DFT results

MoTiTa₂Si₄ (Pmm2)
functional: PET-OMAD-S (machine-learned potential)
remark: without LO-TO splitting
highest phonon wavenumber at q = 0 (without LO–TO splitting): 424 cm^-1

Zr₂HfS₆ (R3̄)
functional: optB88-vdW
remark: without LO-TO splitting
highest phonon wavenumber at q = 0 (without LO–TO splitting): 323 cm^-1

YInO₃ (yttrium indium oxide) (Pnma), +3% (001) biaxial strain
functional: CHGNet 0.3.0+D3(BJ) (machine-learned potential)
remark: without LO-TO splitting
highest phonon wavenumber at q = 0 (without LO–TO splitting): 598 cm^-1
expt.: unstrained YInO3 (P63cm): highest zone-centre phonon = 611 cm⁻¹ (powder, 295 K, Raman)

VWTa₂C₄ (Pmm2)
functional: SevenNet-l3i5 (machine-learned potential)
remark: without LO-TO splitting
highest phonon wavenumber at q = 0 (without LO–TO splitting): 710 cm^-1

Al₄CoPtRh₂ (R3̄m)
functional: r²SCAN
remark: without LO-TO splitting
highest phonon wavenumber at q = 0 (without LO–TO splitting): 340 cm^-1

Sb4S5 (P21)
functional: PET-OMAD-S+D3(BJ) (machine-learned potential)
remark: without LO-TO splitting
highest phonon wavenumber at q = 0 (without LO–TO splitting): 351 cm^-1

SnGeS₄ (Cmmm)
functional: SevenNet-0 (machine-learned potential)
remark: without LO-TO splitting
highest phonon wavenumber at q = 0 (without LO–TO splitting): 359 cm^-1

Zn₂Ca₃Ba (P4mm)
functional: BLYP
remark: without LO-TO splitting
highest phonon wavenumber at q = 0 (without LO–TO splitting): 165 cm^-1